DFT results

When monoclinic V₂O₅ in #9 is calculated with r²SCAN+U, the calculated E_gap is 1.99 eV. Experimentally, V2O5 (Pmmn) has a band gap of 2.06 eV (powder, diffuse reflectance). When trigonal Sc₉Al₃O₂ in #164 is calculated with r²SCAN, the calculated E_gap is 0.00 eV. We ran HSE on triclinic Y₇Ac₈ScO₂₄ in #2 and found that its calculated E_gap is 5.89 eV. We ran HSE on triclinic YSbO₄ in #2 and found that its calculated E_gap is 4.35 eV. We ran HSEsol on zinc blende InAs in #216 and found that its calculated E_gap is 0.41 eV. In experiments on it, the band gap is 0.35 eV (300 K). When CrRh3O6 in Pc is calculated with HSE, the calculated E_gap is 2.72 eV. We ran r²SCAN on orthorhombic LiAlO₂ in #33 and found that its calculated E_gap is 5.83 eV. When hexagonal SiB in #194 is calculated with HSE, the calculated E_gap is 0.00 eV. When tetragonal Y₂VO₄(AsO₄) in #119 is calculated with HSE, the calculated E_gap is 5.06 eV. When orthorhombic HgCd₂BeTe₄ in #25 is calculated with G0W0 with spin-orbit coupling, the calculated E_gap is 1.35 eV. When orthorhombic SrCN₂ in #58 is calculated with r²SCAN+rVV10, the calculated E_gap is 4.34 eV. When HfTi2O6 in Pbcn is calculated with HSE, the calculated E_gap is 4.50 eV. We ran HSE on BiCO3 in R3m and found that its calculated E_gap is 2.74 eV. We ran HSE on tetragonal CrIrTeO₆ in #102 and found that its calculated E_gap is 1.81 eV. When BaMgSnWO6 in R3m is calculated with r²SCAN, the calculated E_gap is 2.45 eV. We ran HSE06 with spin-orbit coupling on hexagonal AgI in #186 and found that its calculated E_gap is 2.17 eV. As measured, AgI (wurtzite, P63mc) has a band gap of 2.8 eV (300 K).